Simulation summary

Formula	Symmetry	System	measured	Method	Remark	Computed smallest valence-to-conduction band gap at the same k-point [eV]
NaCa2LaTi4O12	#111	-0.8% biaxial strain in the (100) plane	-	HSE06+D3(BJ)-ATM	-	3.357
GeC	#156	-	-	r2SCAN	-	3.544
ordered W0.75Mo0.25Te2	#25	+3% biaxial strain in the (010) plane, other dimensions held	-	HSE06@PBE	-	1.231
AlB3N4	#12	-0.5% biaxial strain in the (001) plane	-	r2SCAN+rVV10	doubtful: the cell may not be fully relaxed	3.119
BiSbTe3	#160	-	-	LDA	doubtful: the gap is so narrow that the bands may be crossed or inverted	0.050
K2MgGeO4	#216	-	-	HSE06@PBE	-	4.052
wurtzite GaN	P63mc	-0.75% biaxial strain in the (0001) plane	unstrained GaN (P63mc): band gap 3.36 eV (bulk)	PBE0@PBE	-	3.634
RbCsPtI6	#216	-	-	HSE06@PBE	-	1.088
Pb2OF2	#12	-	-	HSE06@PBE	-	3.723
4H-CdI2	P63mc	-	smallest direct gap 3.8 eV (at an unstated temperature, by optical reflectivity, on a single crystal)	HSE06@PBE	-	3.142
ordered In0.75Ga0.25P	#115	+0.8% biaxial strain in the (001) plane	In0.75Ga0.25P (P63mc): band gap 1.6 eV (nanostructure, 10 K, photoluminescence assigned to band-to-band emission)	r2SCAN+D3(BJ)	-	0.970
ordered Sn0.2Si0.8C	#156	-1.2% biaxial strain in the (0001) plane	-	HSE06	-	3.129
spinel CdIn2O4	-	-	-	PBEsol	-	1.006
In2Al2PAs3	#8	-	-	PBE	-	0.894
Al3PAs2	#44	-1.5% uniaxial strain along [010]	-	LDA	-	1.513
ZnSnO3	#13	-3% biaxial strain in the (001) plane	unstrained ZnSnO3 (R-3): band gap 3.7 eV (powder, optical absorption)	HSEsol	-	0.982
HfZrSi2O8	#119	+2.4% uniaxial strain along [100], other dimensions held	-	PBE	-	4.842
Zn2SnGeO6	#146	-	-	LDA	-	2.078
BiSb3Se4Te2	Pm	+1.6% biaxial strain in the (001) plane	-	HSE06@PBE	-	0.565
BSb	-	two-dimensional crystal, +1.2% biaxial strain in its plane	-	PBEsol	-	0.356
weberite-type Y3TaO7	#20	-	-	PBEsol	-	3.753
ordered WS1.75Te0.25	#8	+0.8% uniaxial strain along [100]	-	HSE06@PBE	-	1.966
wurtzite BN	-	+2% uniaxial strain along [11-20]	BN (hexagonal (layered), P63/mmc): smallest direct gap 6.42 eV (film, 300 K, photocurrent excitation spectroscopy)	GW (G₀W₀@PBE)	-	9.977
Ba2Hf7S16	#148	-	-	HSE06@PBE	-	2.889